Simulation summary

[vdW-DF3-opt2] intermetallic Ti2RhAl8 (space group P4/mmm, tetragonal): V/N = 16 Å3/atom
[optPBE-vdW] intermetallic Ni2AuCu3 (space group P4/mmm, tetragonal) (remark: doubtful: the average over energy may be far from the value at the Fermi level itself, and can even change the other way): density of states within about 0.2 eV of the Fermi energy = 0.702 states/eV per atom
[HSE12s] calcium nickel carbide (CaNiC) (space group P42/mmc, tetragonal): calculated bandgap = 0.0 eV
[PBEsol] ZrGeO4 (space group Cmmm), +3% biaxial strain in the (001) plane, other dimensions held (remark: without LO-TO splitting): maximum zone-center phonon frequency (no LO-TO splitting) = 710 cm-1; vs observed: unstrained ZrGeO4 (I41/a): highest zone-centre phonon = 802 cm⁻¹ (powder, Raman spectroscopy)